1. ordered WS₁.₂Se₀.₈ (Cm, no. 8): GFN1-xTB (tight binding) calculated max. energy gap near EF 1.528 eV, calculated HOMO-LUMO gap 1.528 eV
2. SiP, two-dimensional structure: PBE calculated max. energy gap near EF 1.874 eV, calculated HOMO-LUMO gap 1.874 eV
3. β-GaS (P63/mmc): PBEsol+D3(BJ) calculated max. energy gap near EF 1.490 eV, calculated HOMO-LUMO gap 1.490 eV; vs experimental value: band gap = 2.5 eV
4. SnS₂, two-dimensional structure: HSE06+D3(BJ) calculated max. energy gap near EF 2.401 eV, calculated HOMO-LUMO gap 2.401 eV
5. hexagonal La₂O₃, Ce replacing La (Ce_La), site fraction 1/12: HSE06 (remark: doubtful) calculated max. energy gap near EF 2.769 eV; vs experimental value: undoped La2O3 (P-3m1): band gap = 5.9 eV
6. PbMgSeTe (R3m), neutral Te-on-Pb antisite, 28-atom cell: HSEsol calculated max. energy gap near EF 0.902 eV, calculated HOMO-LUMO gap 0.902 eV
7. ordered Ge₁.₅Si₁.₅N₄ (R3, no. 146), neutral N self-interstitial (Nᵢ), 28-atom supercell: PBEsol calculated max. energy gap near EF 0.966 eV, calculated HOMO-LUMO gap 0.397 eV
8. InGa4AlN6 (P3m1): PBEsol+D3 calculated max. energy gap near EF 0.952 eV, calculated HOMO-LUMO gap 0.952 eV
9. W3MoO12 (P4mm): HSE06@PBE calculated max. energy gap near EF 1.790 eV, calculated HOMO-LUMO gap 1.790 eV
10. In₂AlSbAs₂ (I4̄m2, no. 119), neutral Al antisite on the Sb site (Al_Sb), biaxially strained by -3% in the (001) plane (ordered-cell indices), supercell of 30 atoms: mBJ calculated max. energy gap near EF 0.454 eV, calculated HOMO-LUMO gap 0.000 eV
11. ordered Mg₀.₅Cd₀.₅S (P3m1, no. 156), Se replacing S (Se_S) (next to 1 Cd and 3 Mg), site fraction 1/18: SCAN calculated max. energy gap near EF 2.406 eV, calculated HOMO-LUMO gap 2.406 eV
12. In₂Al₂P₃Bi (Pm, no. 6), neutral Al antisite on the In site (Al_In) (next to 1 Bi and 3 P), 32-atom supercell: HSE06@PBE calculated max. energy gap near EF 0.792 eV, calculated HOMO-LUMO gap 0.792 eV
13. ZnSiN2 (R3m), neutral Zn vacancy, 28-atom cell: PBE (remark: doubtful: the moment doesn't fit the electron count, so bands are partly filled on this k-mesh) calculated max. energy gap near EF 0.665 eV, calculated HOMO-LUMO gap 0.000 eV
14. GaInO3 (R32), neutral Ga-on-In antisite, 40-atom cell: HSE06@PBE calculated max. energy gap near EF 3.141 eV, calculated HOMO-LUMO gap 3.141 eV; vs experimental value: undoped GaInO3 (β-Ga2O3 type, C2/m): band gap = 3.3 eV (approximate)
15. YTaO₄ (P2₁, no. 4): HSE06@PBE calculated max. energy gap near EF 5.066 eV, calculated HOMO-LUMO gap 5.066 eV; vs experimental value: YTaO4 (P2/c): optical gap = 5.1 eV (at an unstated temperature, from absorption and luminescence, on a powder)
16. AlAs (I-4m2), under -1% of biaxial strain in the (001) plane: PBEsol calculated max. energy gap near EF 1.245 eV, calculated HOMO-LUMO gap 1.245 eV; vs experimental value: unstrained AlAs (zincblende, F-43m): band gap = 2.23 eV (0 K)